Simulation summary

crystal; space group; theory; remark; result; measured
wurtzite ZnS; P63mc; r2SCAN meta-GGA; of the electrons alone, at long wavelengths; "refractive index 2.30; birefringence 0.0305"; "ZnS (phase not stated): refractive index 2.368 (single crystal, at 589.3 nm, 300 K); ZnS (wurtzite, P63mc): size of the birefringence 0.004 (single crystal, at 1400 nm)"
C14 ZrAl2; P63/mmc; r2SCAN meta-GGA; -; formation energy -0.61 eV/atom; formation enthalpy -162 kJ/mol (Knudsen effusion)